DFT-LDA run on Mo2Co2Ni(110) surface [I4/mmm, No. 139], 5.5 Å film finished: magnetic moment = 0.6 μB per atom
GGA-PBE run on Cd2Zn6SeS5Te2 [Cmm2, No. 35] finished: volume = 24 Å³ per atom
DFT-LDA run on ordered GaP0.8As0.2(100) surface [Imm2, No. 44], 5.9 Å film finished: calculated band gap = 0.4 eV; vs lab value: bulk GaP0.8As0.2 (alloy, F-43m): band gap = 2.2 eV (300 K)
GGA-PBE run on In3GaP2As2 [Pm, No. 6], neutral In-on-Ga antisite defect, 32-atom cell, from the pure elements (remark: doubtful: it includes the strain energy of another functional's geometry) finished: formation energy = 0.3 eV
mBJ run on cubic SrF2, neutral H at an interstitial site, 24-atom cell finished: calculated widest gap near the Fermi level = 9.290 eV, calculated gap between filled and empty levels = 9.290 eV
GGA-PBEsol run on TiO2 [P42/nmc] finished: volume = 10 Å³ per atom; vs lab value: TiO2 (P42/mnm): volume = 10.38 Å³/atom (diffraction)
r²SCAN run on Ge2N2O(110) surface [Cmc21, No. 36], 14.8 Å film finished: surface energy = 1.5 J/m²
PBE+U+D3(BJ) run on 2H-CuInO2 [P63/mmc] finished: calculated widest gap near the Fermi level = 0.318 eV, calculated gap between filled and empty levels = 0.318 eV
HSE03 run on ordered Ge1.5Si1.5N4 [P31c, No. 159], neutral H at an interstitial site, 28-atom cell (remark: doubtful) finished: net spin moment of the cell = 0.490 μB, largest spin moment on one atom = 0.037 μB
GGA-PBEsol run on ordered Sc0.5Ga0.5N [C2/m, No. 12] finished: density = 5.771 g/cm³, mean distance to the nearest neighbour = 2.161 Å, mean distance from Ga to its 6 nearest neighbours = 2.149 Å
PET-OMat-S (machine-learned potential) run on Nb [I4/mmm, No. 139], substitutional W, under +1.5% of biaxial strain in the (001) plane, 1 in 32 finished: substitution energy = 0.0 eV
PBE+D3(BJ) run on Ba2Sn(010) surface [Pnma, No. 62], 11.1 Å film (remark: doubtful: it includes the strain energy of another functional's geometry) finished: surface energy = 0.6 J/m²
HSE run on MgTiO3, 2D slab finished: electron affinity = 1.1 eV
MACE-MPA-0+D3(BJ) (machine-learned potential) run on GeSnSi2O8 [P3] finished: formation energy = -2.3 eV per atom
r2SCAN+rVV10 run on VCrP2Se8 [P1, No. 1], neutral Cr-on-P antisite defect, 36-atom cell finished: density of states within about 0.4 eV of the Fermi level = 0.201 states/eV per atom, spin polarisation near the Fermi level = 93.62 %, net spin moment of the cell = 16 μB, largest spin moment on one atom = 2.888 μB
MACE-MPA-0 (machine-learned potential) run on Ni3AuIn2 [I4mm], (100) surface, 3.9 Å film finished: surface energy = 1.0 J/m²
PBEsol+D3(BJ) run on Ga3PAs2(100) surface [Pmn21, No. 31], 7.9 Å film finished: electron affinity = 4.0 eV
revPBE run on Fe2Ni [P-3m1], (0001) surface, 12.1 Å film finished: magnetic moment = 2.0 μB per atom
HSE03 run on w-BN [P63mc] finished: calculated band gap = 6.3 eV; vs lab value: BN (hexagonal, P63/mmc): band gap = 6.4 eV (approximate)
GGA-PBEsol run on In4Ga3As4Sb3 [P1, No. 1], neutral vacant Sb site (next to 4 In), 28-atom cell finished: mean outward shift of the defect site's first shell of neighbours = -0.376 Å, largest shift of a host atom = 0.802 Å
GGA-PBEsol run on Sc3AlGa2N6 [C2/m, No. 12] (remark: doubtful) finished: electron effective mass = 0.45 electron masses
r²SCAN run on PtPdSi2(010) surface [Pmc21, No. 26], 12.0 Å film finished: work function = 4.8 eV
GGA-PBEsol run on Fe2SbAsS2(010) surface [P-1, No. 2], 10.8 Å film (remark: doubtful) finished: mean distance to the nearest neighbour = 2.221 Å, distance between the film's outermost nuclei = 9.243 Å, shortest distance between two atoms = 2.113 Å
vdW-DF-C09 run on MgAgN(010) surface [Pnma, No. 62], 5.4 Å film (remark: doubtful) finished: density of states within about 0.2 eV of the Fermi level = 0.275 states/eV per atom
DFT-LDA run on MnCoPt3Ni3 [P-4m2, No. 115], neutral C at an interstitial site, 32-atom cell, from the pure elements finished: formation energy = 0.8 eV
GGA-PBEsol run on L11 NiCu(10-10) surface, 5.7 Å film finished: work function = 4.8 eV
GGA-PBEsol run on ordered CdS0.5Se0.5(010) surface [Pmc21, No. 26], 7.3 Å film finished: mean distance to the nearest neighbour = 2.538 Å, distance between the film's outermost nuclei = 5.420 Å, shortest distance between two atoms = 2.508 Å
GFN1-xTB (tight binding) run on Ge finished: bulk modulus = 69 GPa; vs lab value: bulk modulus = 75 GPa (diamond, single crystal, adiabatic)
HSE run on Sc5InN6(100) surface [C2/m, No. 12], 6.8 Å film finished: electron affinity = 2.4 eV
GGA-PBE run on tetragonal WSi2 [I4/mmm, No. 139], W-site vanadium, 20% V finished: density of states within about 0.4 eV of the Fermi level = 0.229 states/eV per atom
GGA-PBEsol run on ordered Ga0.25Al0.75(100) surface [P21/m, No. 11], 13.3 Å film (remark: doubtful: it includes the strain energy of another functional's geometry) finished: surface energy = 0.9 J/m²
RPBE run on Heusler Ni2MnSn [Fm-3m, No. 225] finished: density of states within about 0.4 eV of the Fermi level = 0.642 states/eV per atom, spin polarisation near the Fermi level = -26.66 %, largest spin moment on one atom = 3.504 μB